First-principles data

alpha-GaLiO$_2$, -1% uniaxial strain along [0001]
functional: PW91
volume: 9 A^3/atom
experiment: unstrained GaLiO2 (Pna21): volume 10.75 Å³/atom (diffraction)

ZnS in P3m1, -2% biaxial strain in the (0001) plane
functional: PET-OMAD-S+D3(BJ) (machine-learned potential)
volume: 18 A^3/atom
experiment: unstrained ZnS (8-layer polytype, P63mc): volume 19.71 Å³/atom (diffraction)

Hf3Ge3N8 in R3
functional: vdW-DF-C09
volume: 13 A^3/atom

ordered Sc$_{0.5}$Al$_{0.5}$N in P4/mmm, No. 123, +2.4% biaxial strain in the (100) plane
functional: revPBE
volume: 11 A^3/atom